Computed values

## Ga2MgSiN4 in No. 7
DFT-PBE results
E_form: -0.77 eV atom⁻¹

## Co3YLi2O8 in No. 166
DFT-r2SCAN results
E_form: -1.87 eV atom⁻¹

## Mn6CoB6 in Cmmm
DFT-r2SCAN results
E_form: -0.42 eV atom⁻¹

## Ba2CdAlSi2 in P-6m2
DFT-r2SCAN results
E_form: -0.42 eV atom⁻¹

## Bi2LuLiNa2 in No. 115
r²SCAN+rVV10 results
E_form: -0.63 eV atom⁻¹

## Os5VZr4 in No. 83
DFT-PBE results
E_form: -0.41 eV atom⁻¹

## Fe3Mn6Se10 in No. 21
DFT-r2SCAN results
E_form: -0.69 eV atom⁻¹

## Ga3Ta5 in No. 140
DFT-PBE results
E_form: -0.25 eV atom⁻¹
observed: formation enthalpy -226.4 kJ/mol (powder, direct synthesis calorimetry at 1373 K)

## CuYS2 in No. 14
DFT-PBE results
E_form: -1.39 eV atom⁻¹

## Ce3Ti2N6 in I4/mmm
DFT-r2SCAN results
E_form: -1.76 eV atom⁻¹

## Sn2Y3Si in No. 63
DFT-r2SCAN results
E_form: -0.83 eV atom⁻¹

## MoAlCl6 in No. 13
r²SCAN+rVV10 results
E_form: -1.56 eV atom⁻¹